Simulation summary

r2SCAN run on Fe3Al8 [#15] finished: elastic shear modulus = 93 GPa, elastic modulus (E) = 220 GPa
r2SCAN+rVV10 run on Sr2SnSe4 [Ama2] finished: mass per unit volume = 4.81 g/cc, E_hull (compound itself excluded from the hull) = 13 meV/atom, cohesive energy = 4.14 eV per atom
r2SCAN, with a whole hole run on CaCr(PO4)2 [#12] finished: O K-edge XANES first-peak cross section (full core hole) = 1.321 Mb, O K-edge first-peak energy with a full core hole = 537.78 eV, first inflection point of the O K-edge with a full core hole = 531.5 eV, energy of the strongest O K-edge peak (full core hole) = 537.8 eV
Boltzmann equation in r2SCAN run on Ho3GaO6 [Cmc21] finished: r2SCAN coherence fraction κ_C/(κ_P + κ_C) at 300 K = 5.82 %, κ_L anisotropy (max/min) at 300 K from the r²SCAN phonon BTE = 1.56, smallest eigenvalue of the κ_L tensor at 300 K (r2SCAN-BTE) = 4.81 W m⁻¹ K⁻¹, mean fractional phonon linewidth ⟨Γ/ω⟩ at T = 300 K from r²SCAN = 1.8 %, direction-averaged lattice contribution to the thermal conductivity at 300 K from Boltzmann transport theory at the r2SCAN level = 5.96 W m⁻¹ K⁻¹
HSE06 run on ZrNbO4F [#17] finished: calculated VBM–CBM gap = 4.7 eV
HSE06 run on BaLaMgRuO6 [#146] finished: calculated smallest direct gap = 2.54 eV
Boltzmann equation in PET-MAD, on a structure that the potential relaxed and DFT didn't run on chalcopyrite CdSnAs2, temperature: 300 (remark: without scattering by electrons) finished: Tr(κ_L)/3 at 300 K (BTE, ML interatomic potential) = 10.05 W m⁻¹ K⁻¹, phonon thermal conductivity in the direction of highest conductivity at 300 K from Boltzmann transport calculations with an ML potential = 10.07 W m⁻¹ K⁻¹, lattice thermal conductivity along the least conductive direction at 300 K (BTE, machine-learned potential) = 10.04 W m⁻¹ K⁻¹, max-to-min anisotropy ratio of the phonon thermal conductivity at 300 K from BTE calculations with a machine-learned force field = 1.00, average isotopically pure lattice thermal conductivity at 300 K (BTE, machine-learning potential) = 10.20 W m⁻¹ K⁻¹, κ_ph(300 K) along a from Boltzmann transport with a machine-learned force field = 10.04 W m⁻¹ K⁻¹; vs measured: thermal conductivity 6 W/(m K) (polycrystal, 98% dense, 295 K, less the electrons' part, steady state and laser flash), thermal conductivity 4 W/(m K) (298 K)
HSE06, with r2SCAN's spin-orbit correction run on Ag2ZnSiTe4 [I-4], wavelength: 630, thickness: 500, diameter: 5, bias: 0, gap: HSE06, bands: semilocal, electron mobility: 700, hole mobility: 80 (remark: with an input set by hand) finished: calculated absorber energy bandgap (E_g) in the photodiode = 1.39 eV
perturbation theory (r2SCAN) run on MgHg2Cd2Te5 [I-4m2] finished: ε_∞ used in AMSET = 8.8
r2SCAN run on B2 PdBe(100) surface [#221] finished: work function φ = 4.4 eV
r2SCAN, harmonic run on MnP-type NiGe finished: single-axis r.m.s. atomic displacement √⟨u²⟩ of Ge at T = 298 K (r2SCAN meta-GGA) = 0.074 Å
G0W0 with spin-orbit coupling run on In2AlAs3 [#119] finished: calculated VBM–CBM gap = 1.1 eV
r2SCAN+rVV10 run on PdAsSe [P213] finished: cell volume per atom = 19 Å³/atom; vs measured: volume 18.87 Å³/atom (diffraction)
r2SCAN+rVV10 with independent particles and HSE06's gap, at 589 nm run on Cu3TaTe2Se2 [Cmm2] finished: optical birefringence at λ = 589 nm (provided ħω is below the direct bandgap) = 0.186, index of refraction at λ = 589 nm (if hν is below the direct bandgap) = 3.26
r2SCAN run on HgSnS3 [#20] finished: bulk modulus = 25 GPa
derived from AMSET without the carriers' screening of phonons (r2SCAN's bands fitted to HSE06's, with spin-orbit coupling), and from the phonons' Boltzmann equation (r2SCAN) run on Cu2AlBSe4 [#82] finished: peak p-type ZT at 600 K with the lattice thermal conductivity scaled from 300 K = 0.336
r2SCAN run on Hf3ZnO [#63] finished: formation energy from the elements = -1.3 eV per atom
r2SCAN+rVV10 run on Gd2SeI2 [#166] finished: bulk modulus = 28 GPa
r2SCANh run on SrZrO3 [#62] finished: cell volume per atom = 14 Å³/atom; vs measured: volume 13.79 Å³/atom (diffraction)
r2SCAN+rVV10 run on Pr3Bi2Te [C2/c], (10-1) surface finished: surface energy σ = 0.6 J m⁻²
r2SCAN run on LaYO2(O2) [#8] finished: formation energy from the elements = -3.1 eV per atom
r2SCAN run on TiV2C [#129] finished: bulk modulus = 188 GPa
r2SCAN run on Ti2ZnN [#194] finished: formation energy from the elements = -1.1 eV per atom
r2SCAN+rVV10 run on Rb2CdSiSe4 [#121] finished: cell volume per atom = 29 Å³/atom
r2SCAN+rVV10 run on antiperovskite La3InO [Pm-3m] finished: formation energy from the elements = -1.6 eV per atom
r2SCAN+rVV10 run on AuCrTe4 [#10] finished: formation energy from the elements = -0.2 eV per atom
r2SCAN run on LaPt5 [#191] finished: formation energy from the elements = -0.8 eV per atom
r2SCAN+rVV10 run on ZrCoGe2 [#63] finished: spin polarization P of the electric current (P < 0 for minority spin) = 0.00 %, rms group velocity of electrons at the Fermi energy = 4.60 10⁵ m/s, ω_p,min over all directions = 2.61 eV, resistivity–MFP product = 15.0 10⁻¹⁶ Ω m², ρλ along the best axis = 9.9 10⁻¹⁶ Ω m², resistivity times electron mean free path along the axis where the product is largest = 32.2 10⁻¹⁶ Ω m²
r2SCAN+rVV10, harmonic run on Cs5BiO [#71] finished: r2SCAN-calculated lowest optical vibrational frequency at Γ (minus sign for imaginary modes) = 18 1/cm, max. phonon frequency at q = 0 (r2SCAN, without NAC) = 261 1/cm, minimum r2SCAN phonon frequency at cell-doubling zone-boundary points (negative if imaginary) = -8 1/cm, r2SCAN most negative phonon frequency (0 if no imaginary modes) = -8 1/cm, highest phonon frequency calculated with r2SCAN = 301 1/cm
AMSET without the carriers' screening of phonons (r2SCAN's bands fitted to HSE06's, with spin-orbit coupling) run on Mg2HgTe3 [#44], temperature: 600, bands: hse06, carriers: electrons, doping: 19 finished: AMSET-predicted Seebeck coefficient α at 600 K for 10¹⁹ cm⁻³ electron doping = -171 uV/K, maximum n-type power factor at 600 K (AMSET) = 3.1 μW/(cm K²), maximum n-type power factor along the best axis at 600 K (AMSET) = 4.2 μW/(cm K²), AMSET n-type PF_best/PF_worst at 600 K and the optimal doping for the best axis = 1.9, zT_max (n-type, 600 K, assumed κ_lat) = 0.16
HSE06 with spin-orbit coupling run on K2SiAs2 [#72] finished: difference between the direct and fundamental band gaps (HSE06+SOC) = 0.36 eV, decrease in the HSE06 bandgap on including SOC = 0.00 eV
r2SCAN run on δ-Gd2Si2O7 [#62] finished: phonon mean-free-path at a normalised accumulated thermal conductivity of 0.5 at 300 K (Peierls–Boltzmann equation, r²SCAN) = 58.3 nm, proportion of heat-carrying phonon scattering due to four-phonon interactions in an r2SCAN BTE calculation at 300 K = 4.1 %